Simulation summary

With BEEF-vdW, we obtain for Ta on the Ca site (Ta_Ca) in CaMgSn₆ (P4/mmm, #123) (1 in 4) a density of states within about 0.4 eV of the Fermi level of 0.473 states/eV per atom.
Calculations on Ti₃In₃Al₂ (10-10) (P-62m, #189) (19.2 Å film) with r2SCAN+rVV10 yield a work function of 4.0 eV.
Calculations on CrB-type LaGa (100) (Cmcm, #63) (8.9 Å film) with rev-vdW-DF2 yield a work function of 2.9 eV.
With GGA-PBEsol, we obtain for a neutral O interstitial (Oᵢ) in ordered In₀.₅Al₀.₅O (R-3m, #166) (28-atom cell) a calculated widest gap near the Fermi level of 1.000 eV and a calculated gap between filled and empty levels of 1.000 eV.
With DFT-LDA, we obtain for Pb2Cd2SnS5 (R-3m) a calculated gap between filled and empty levels of 0.333 eV.
With HSE, we obtain for HfTi₄C₂N₃ (R3m, #160) a density of states within about 0.4 eV of the Fermi level of 0.261 states/eV per atom.
Calculations on Zn on the Ag site (Zn_Ag) in AgNCO (Cmcm, #63) (25% Zn) with HSE06+D3(BJ) yield a calculated widest gap near the Fermi level of 2.143 eV and a calculated gap between filled and empty levels of 0.000 eV. Measurements on undoped AgNCO (Cmcm) find an optical gap of 4.0 eV (optical).
Calculations on Rb₃CrH₆ (Fm-3m, #225) with PBEsol+DMFT yield a largest lasting moment of a d shell in the paramagnet of 3.310 μB and a largest instantaneous moment of a d shell of 3.486 μB.
With GGA-PBEsol, we obtain for a (100) film of BaCoNiP2 (about 8 Å thick, with Ca for the outermost Ba) a density of states within about 0.2 eV of the Fermi level of 0.618 states/eV per atom.
Calculations on ordered Ge₂.₅Si₁.₅C (Imm2, #44) with GGA-PBEsol yield a transverse speed of sound in a polycrystal of 3.687 km/s and an elastic Debye temperature of 474.6 K.
With r²SCAN, we obtain for Ca4Zn3Cu3Al2 (Pm) a volume of 19 Å³ per atom.
With GGA-PBEsol, we obtain for CoOsF6 (R-3) (remark: without LO-TO splitting) a highest zone-center phonon of 577 cm⁻¹.
With HISS, we obtain for the (11-20) surface of SrZnOTe (P63mc) (8.3 Å film) a calculated smallest direct gap of 3.672 eV.
With r2SCAN+SOC, we obtain for a neutral Al vacancy (next to 6 Al, 6 Ni and 2 Pt) in PtNi3Al4 (I4/mmm) (32-atom cell, from the pure elements) (remark: doubtful: it includes the strain energy of another functional's geometry) a formation energy of 2.4 eV.
Calculations on I on the Se site (I_Se) in La₃BiSe₂ (P-3m1, #164) (1 in 8) with r2SCAN+D4 yield a substitution energy of 1.8 eV.
With r²SCAN, we obtain for HfTi₃Ni₂Si₄ (Amm2, #38) a volume of 14 Å³ per atom.
Calculations on Ga on the Zn site (Ga_Zn) (site 6 of 6) in CdZn₃S₂Te₂ (Cm, #8) (1 in 12) with r²SCAN (remark: doubtful: the moment doesn't fit the electron count, so bands are partly filled on this k-mesh) yield a net spin moment of the cell of 0.556 μB and a largest spin moment on one atom of 0.157 μB.
With r²SCAN, we obtain for In on the Sn site (In_Sn) in ScFe₂SnO₆ (R3, #146) (1 in 4) (remark: doubtful) a substitution energy of -0.8 eV.
With r²SCAN, we obtain for a (100) film of ScZr2Co (about 9 Å thick (on the ordered crystal's own axes)) a work function of 3.5 eV.
Calculations on Pd₂Au₈Ag (110) (C2/m, #12) (7.8 Å film) with HISS yield a calculated band gap of 0.0 eV.
With WC, we obtain for Tl₂Se₅ (C2/m, #12) a calculated band gap of 0.2 eV.
Calculations on AgZn2GaO4 (I-42m) with GGA-PBEsol yield a density of states within about 0.2 eV of the Fermi level of 0.214 states/eV per atom, a shear modulus (Hill average) of 23.64 GPa, a Young's modulus (Hill average) of 66.97 GPa, an elastic constant C11 of 163.9 GPa, an elastic constant C12 of 134.8 GPa and an elastic constant C13 of 120.8 GPa.
Calculations on Pd₃AgCuAu₃In₄ (P3m1, #156) with SevenNet-0 (machine-learned potential) yield an elastic constant C11 of 118.5 GPa, an elastic constant C12 of 127.6 GPa, an elastic constant C13 of 87.84 GPa, an elastic constant C33 of 127.8 GPa, an elastic constant C44 of 1.66 GPa and a highest zone-centre vibration of the computed cell of 157.1 cm⁻¹.
Calculations on Cd on the In site (Cd_In) (site 2 of 2) in TlIn₄I₅ (C2/m, #12) (1 in 12) with r²SCAN yield a lattice constant a of 8.521 Å, a lattice constant b of 4.925 Å, a lattice constant c of 20.30 Å, a mean distance from the doped site to its 6 nearest neighbours of 3.335 Å and a change in volume per atom of -1.337 %.
Calculations on a neutral O vacancy defect (Vac_O) (site 5 of 5) in TaNbO₅ (Cc, #9) (28-atom cell) with GGA-PBEsol (remark: doubtful: two programs disagree under PBEsol) yield a net spin moment of the cell of 2 μB.
With r2SCAN+D3(BJ)-ATM, we obtain for TiCu₈ (110) (I4/mmm, #139) (10.9 Å film) a density of states within about 0.2 eV of the Fermi level of 0.694 states/eV per atom.
Calculations on neutral O at an interstitial site (Oᵢ) in ordered HfSe₁.₅Te₀.₅ (Pm, #6) (24-atom cell, from the pure elements) with HSE06+D3(BJ) (remark: doubtful: it includes the strain energy of another functional's geometry) yield a formation energy of -2.0 eV.
Calculations on KInGe₂O₆ (C2/c, #15) with MACE-MPA-0 (machine-learned potential) yield a volume of 14 Å³ per atom.
With r²SCAN, we obtain for Sc₄Pd₂AuIn (11-20) (R-3m, #166) (9.5 Å film) a mean distance to the nearest neighbour of 2.753 Å, a distance between the film's outermost nuclei of 7.575 Å and a shortest distance between two atoms of 2.622 Å.
With LDA+U, we obtain for a nanosheet of NpOI (P4/nmm, #129) (3 layers) an ionization energy of 4.7 eV.
Calculations on BaCaCdPAs (010) (Cmc2₁, #36) (8.6 Å film) with r²SCAN yield a calculated band gap of 0.9 eV.
With SOGGA11, we obtain for Cd2Zn2S3Se (Cm) a hole mass (harmonic mean over directions) of 0.458 m_e.